Computed values

As measured, RbAlF4 (P4/mmm) has a volume of 14.07 Å³/atom (diffraction).
Q: What does r²SCAN give for RbAlF4 (rubidium tetrafluoroaluminate) [P4/mmm]?
A: The atomic volume is 13.9 Å³/atom.

Task: estimate the GGA-PBEsol result for SiC3 [Imm2] (uniaxially strained by +2% along [100]).
Answer: atomic volume 8.2 Å³/atom

In the lab, unstrained Ba2LaNbO6 (C2/m) shows a volume of 16.10 Å³/atom (diffraction).
Q: What does vdW-DF-cx give for Ba2LaNbO6 [C2/m] (-1.5% uniaxial strain along [001])?
A: The atomic volume is 16.0 Å³/atom.

In the lab, Rh (Fm-3m) at ambient pressure shows a volume of 13.75 Å³/atom (diffraction).
Q: What does WC give for face-centered cubic rhodium metal (at 10 GPa)?
A: The atomic volume is 13.2 Å³/atom.